Simulation summary

AM05 run on TlLiZnS2 [I-4m2] finished: enthalpy of formation = -0.85 eV atom⁻¹
hybrid DFT (HSE06) run on HgSn2Se3 [I4/mmm] (remark: doubtful: it includes the strain energy of another functional's geometry) finished: enthalpy of formation = -0.29 eV atom⁻¹
RPA@r2SCAN run on Cu3Ga2Sb [P4/mmm] finished: enthalpy of formation = 0.13 eV atom⁻¹
hybrid DFT (HSE06) run on Pd7Cu [Fmmm] finished: enthalpy of formation = -0.05 eV atom⁻¹
MS1 run on Hf3Rh4Ni [P4/mmm] (remark: doubtful: it includes the strain energy of another functional's geometry) finished: enthalpy of formation = -0.75 eV atom⁻¹
DFT (r2SCAN) run on CaNiSi2 [P63/mmc] finished: enthalpy of formation = -0.60 eV atom⁻¹
PET-OMat-S (machine-learned potential) run on 1T-TiS2 [P-3m1] (remark: doubtful: it includes the strain energy of another functional's geometry) finished: enthalpy of formation = -1.28 eV atom⁻¹; vs observed: formation enthalpy = -1.406 eV/atom (powder, thermochemical tables of Kubaschewski et al.)
hybrid DFT (HSE06) run on MnAu7 [I4/mmm] (remark: doubtful: it includes the strain energy of another functional's geometry) finished: enthalpy of formation = -0.10 eV atom⁻¹